DFT results

| Compound | Symmetry | System | Functional | Remark | Result | experiment |
|---|---|---|---|---|---|---|
| Nb2O5 | Pmmn | +2% uniaxial strain along [001], other dimensions held | HSE06@PBE | - | calculated bandgap 4.31 eV | Nb2O5 (phase not stated): band gap 3.4 eV (n-type) |
| CdSnAs2 | R3m | - | LDA | - | electronic DOS in a window of about ±0.2 eV centered on the Fermi energy 0.180 states/eV per atom; mean Fermi speed 4.095 10⁵ m/s | - |
| Sn2SeTe3 | - | sheet, on the lattice of W2SeTe3 | PBEsol | - | electronic DOS in a window of about ±0.2 eV centered on the Fermi energy 0.618 states/eV per atom | - |
| InGa3P4 | Amm2 | at the lattice parameters of InGa3As4 | PBEsol0 | - | calculated bandgap 1.49 eV | - |
| SnWO5 | I4mm | - | r2SCAN | - | average volume per atom 18.6 Å3/atom | - |
| wurtzite AlN | P63mc | under +2.4% shear between [0001] and [1-100] | GW (G0W0@LDA) | - | calculated min. direct gap 5.663 eV | unstrained AlN (hexagonal, P63mc): band gap 6.28 eV (0 K) |
| GaI3O9 | P63 | - | PBEsol | - | static dielectric constant ε0 10.1 | - |
| La3Al3N2O6 | Cm | ε_[001] = +2.4%, uniaxial | PBEsol | doubtful | harmonic average of the effective mass of holes over crystal directions 3.871 m₀ | - |
| Ba2TaTiO6 | Fm-3m | - | MACE-MPA-0 (machine-learned potential) | - | bulk modulus B0 153 GPa | - |
| EuGeN2 | P3m1 | ε = +2.4% along [1-100], all other strain components zero | PBEsol | - | mean Fermi speed 0.933 10⁵ m/s; largest on-site spin moment 6.372 μ_B; strain energy 2.676 meV per atom; applied uniaxial stress (σ > 0 for tension) 2.396 GPa | - |
| Mg3CTe | Pm-3m | (001) plane strained biaxially by -1.2% | PBEsol | doubtful | static dielectric constant ε0 27.8 | - |
| MgZn2O3 | P3m1 | pressurized to 16 GPa | HSE06@PBE | - | calculated min. direct gap 3.348 eV | MgZn2O3 (alloy, P63mc): band gap 3.99 eV (film, optical transmission) |
| GeSnI4 | - | two-dimensional structure, in-plane strain: +1.5%, biaxial | r2SCAN | - | electron affinity (EA) 4.04 eV | - |
| In2GeSiO7 | Cm | (001) plane strained biaxially by -1% | PBEsol | - | unit-cell parameter a 6.454 angstrom; b-axis length 8.715 angstrom; c-axis lattice parameter 4.911 angstrom; density 5.417 g/cm³; average nearest-neighbor distance 1.772 angstrom; min. In–1NN distance 2.076 angstrom | - |
| K3Sb | P63/mmc | pressurized to 4.5 GPa | PET-OMAD-S (machine-learned potential) | - | softest optical mode frequency at q = 0 (negative if unstable) 22.50 1/cm | - |
| Tl2SiF6 | Fm-3m | - | PBE0@PBE | - | calculated min. direct gap 6.752 eV | - |
| MoSnSe4 | Imma | - | PBEsol | - | average volume per atom 25.7 Å3/atom | - |
| In4Te2SeS | - | two-dimensional structure | HSE06@PBE | - | calculated min. direct gap 1.571 eV | - |
| baddeleyite-type TiO2 | - | - | HSE06 | - | calculated bandgap 3.77 eV | TiO2 (phase not stated): band gap 3.05 eV (at T above 800 K) |
| LiNb2AgO6 | R32 | - | PET-OMat-S (machine-learned potential) | - | average volume per atom 11.9 Å3/atom | - |
| CoNi3Si8 | Pm-3m | (111) plane strained biaxially by -1% | PBE | - | unit-cell parameter a 5.382 angstrom; density 4.896 g/cm³; average nearest-neighbor distance 2.317 angstrom; min. Ni–1NN distance 2.332 angstrom; longest Ni bond length in the first coordination shell 2.350 angstrom; out-of-plane strain ε⊥ for the (111) orientation 0.615 % | - |
| TlBiSe2 | R-3m | - | PBE | doubtful: the gap is so narrow that the bands may be inverted | harmonic average of the effective mass of holes over crystal directions 0.131 m₀ | - |
| GeSiO4 | P-3m1 | - | HSE06@PBE | - | calculated bandgap 5.62 eV | - |
| HfZrN2 | P-6m2 | P-6m2 ordered phase, 17% dissimilar pairs | MS2 | - | calculated bandgap 0.00 eV | - |